Task: estimate the EAM (force field) result for tetragonal Ag4Cu3Al (I4/mmm) (+3.6% uniaxial strain along [001], other dimensions held).
Answer: strain energy 8.385 meV/atom and σ_uniaxial (tensile > 0) 4.764 GPa

Q: What does r²SCAN give for orthorhombic IrPTe (Pmn21)?
A: The bulk modulus B is 159 GPa.

Task: estimate the GGA-PBEsol result for orthorhombic WTi3O8 (Immm) (+1.2% biaxial strain in the (001) plane) (remark: doubtful).
Answer: strain energy 4.991 meV/atom and direction-averaged in-plane stress σip (positive for tension) 6.642 GPa

Q: What does GGA-PBEsol give for Ti2Ru2In (P4/mbm)?
A: The 589 nm reflectivity is 55.82 %, the 589 nm extinction coefficient is 3.377, the n(193 nm) is 0.963 and the 193 nm extinction coefficient is 2.272.

Q: What does r²SCAN give for orthorhombic AuCuCoSn (Ama2)?
A: The formation enthalpy is 0.10 eV per atom.

Q: What does SOGGA give for CsCoS2 (Immm) (-2.25% biaxial strain in the (100) plane)?
A: The magnetic moment per atom is 0.22 μB/atom.

Q: What does r²SCAN give for chalcopyrite cadmium tin arsenide (+3% biaxial strain in the (001) plane)?
A: The a-axis lattice constant is 6.329 Å, the cell parameter along the c axis is 11.60 Å, the crystal density is 5.448 g cm⁻³, the mean nearest-neighbour (NN) spacing is 2.653 Å, the d_min(Cd–first shell) is 2.693 Å and the maximum first-shell bond length around cadmium is 2.693 Å.
In the lab, unstrained CdSnAs2 (I-42d) shows a = 6.09, c = 11.94 Å. In the lab, unstrained CdSnAs2 (chalcopyrite, I-42d) shows a density of 5.72 g/cm³.

Q: What does GGA-PBEsol give for BaSrPb (P4/nmm) (on the lattice of BaCaPb)?
A: The elastic stiffness coefficient c44 is 9.91 GPa, the Poisson's ratio (Hill) is 0.311, the polycrystalline P-wave velocity is 2.815 km s⁻¹, the aggregate shear-wave velocity VS is 1.474 km s⁻¹ and the ΘD (elastic) is 145.7 K.

Q: What does r²SCAN give for monoclinic Ca4PtAg (C2/c)?
A: The density of states within about 0.4 eV of the Fermi energy is 0.597 states/eV per atom.

Task: estimate the GGA-PBEsol result for cubic Rh7Cd (Fm-3m).
Answer: lowest optical phonon frequency at Γ (imaginary shown as negative) 88.66 cm^-1

Task: estimate the GGA-PBEsol result for tetragonal ordered LiMg0.5Cd0.5P (P-4m2).
Answer: elastic stiffness coefficient c13 31.59 GPa, elastic stiffness coefficient c33 109.6 GPa, elastic stiffness coefficient c44 42.13 GPa, Poisson's ratio (Hill) 0.214, polycrystalline P-wave velocity 5.896 km s⁻¹ and aggregate shear-wave velocity VS 3.558 km s⁻¹

Task: estimate the AM05 result for tetragonal Cd4AgAl3 (P4/mmm).
Answer: formation enthalpy 0.05 eV per atom

Task: estimate the r²SCAN result for monoclinic Ta2TiO6 (C2/m) (C2/m order with 33% unlike pairs).
Answer: cell volume per atom 11.4 Å³/atom

Task: estimate the HSE06 result for hexagonal HgSnSeTe (P63mc).
Answer: calculated Eg^dir 0.779 eV and hole effective mass (harmonic mean over directions) 0.307 m_e

Q: What does optB88-vdW give for CO2 (P42/mnm) (at 4 GPa)?
A: The elastic stiffness coefficient c33 is 49.39 GPa, the elastic stiffness coefficient c44 is 19.83 GPa and the Poisson's ratio (Hill) is 0.354.
Measurements on CO2 (Pa-3) at ambient pressure find a Poisson's ratio of 0.26 (80 K).

Task: estimate the MACE-MPA-0+D3(BJ) (machine-learned potential) result for tetragonal CClN (I4mm).
Answer: elastic stiffness coefficient c44 4.13 GPa and Poisson's ratio (Hill) 0.327